[PET-OMAD-S (machine-learned potential)] Al₃PSb₂ (I4̄m2, tetragonal): V/N = 25.9 Å^3/atom
[MACE-MPA-0 (machine-learned potential)] gamma-CMo (P6̄m2, hexagonal), Mn incorporated on the Mo sublattice, 1 out of 18: energy of substitution = 1.20 eV
[DFT-PBE] Ni2AsSb (P-6m2): N(E) within ~0.2 eV of EF = 0.515 states/eV per atom, mean Fermi speed = 5.873 10⁵ m/s
[PET-MAD-S 1.6 (machine-learned potential)] GaNaSe₂ (I4/mcm, tetragonal), (101) surface, t_film = 9.9 Å: surface energy per unit area = 0.49 J/m²
[MACE-MPA-0 (machine-learned potential)] Hf₈LuY₃Zr₄ (P6̄m2, hexagonal): Hill shear modulus = 38.60 GPa, E_VRH = 99.70 GPa, single-crystal elastic constant C11 = 137.5 GPa, single-crystal elastic constant C12 = 65.55 GPa, single-crystal elastic constant C13 = 46.64 GPa, single-crystal elastic constant C33 = 127.6 GPa
[DFT-PBEsol] zinc-blende CdSe, (110) surface, t_film = 8.8 Å (remark: doubtful: it includes the strain energy of another functional's geometry): surface energy per unit area = 0.33 J/m²
[DFT-r2SCAN] Ag₅Na₃Se₄ (P4̄3m, cubic): formation energy referenced to the Fm3̄m phases of Na₂Se and Ag₂Se = -5.406 meV/atom
[DFT-PBEsol] SeTe (P4/mmm, tetragonal): a-axis length = 4.118 angstrom, c = 3.119 angstrom, D_calc = 6.485 g/cm³, average nearest-neighbor distance ⟨dNN⟩ = 2.912 angstrom, minimum nearest-neighbour distance = 2.912 angstrom
[DFT-PBE] Cu₃SrZn₂ (P6/mmm, hexagonal) (remark: doubtful: it includes the strain energy of another functional's geometry): formation energy referenced to the P6/mmm phases of SrCu₅ and SrZn₅ = -11.67 meV/atom
[HSE06@PBE] MgO₁₀SnZn₈ (P4̄, tetragonal): computed bandgap = 1.45 eV
[MACE-MPA-0 (machine-learned potential)] ordered CoGe₀.₅Si₀.₅ (P2₁, monoclinic): V/N = 11.5 Å^3/atom
[DFT-PBEsol] spinel CdCr₂Se₄: V/N = 21.7 Å^3/atom; vs experiment: volume = 22.12 Å³/atom (diffraction)
[DFT (LDA)] ordered Ga₀.₅Al₀.₅Sb (P4̄m2, tetragonal): a-axis length = 4.310 angstrom, c = 6.096 angstrom
[r2SCANh] delafossite CuInO₂ (R3̄m, rhombohedral), (112̄0) surface, t_film = 5.0 Å: computed bandgap = 1.22 eV
[HSEsol] ordered Mg₀.₅Zn₀.₅S₀.₅Se₀.₅ (P3m1, trigonal), (112̄0) surface, t_film = 4.1 Å: ionisation energy = 7.06 eV
[DFT-PBE] ordered Hf₀.₅Ti₀.₅O₂ (P4̄2₁m, tetragonal), (100) surface, t_film = 9.5 Å: electron affinity χ = 4.61 eV